DFT results

Crystal & Space group & Method & Result & measured \\
\hline
Al$_{4}$NP$_{2}$Sb & P-4m2 & hybrid DFT (HSE06) & minimum optical phonon frequency ω$_{min}$ at the Γ point (imaginary modes negative) 69.94 1/cm & - \\
CaO & - & r²SCAN+rVV10 & V/N 14 Å³/atom & volume 13.91 Å³/atom (diffraction) \\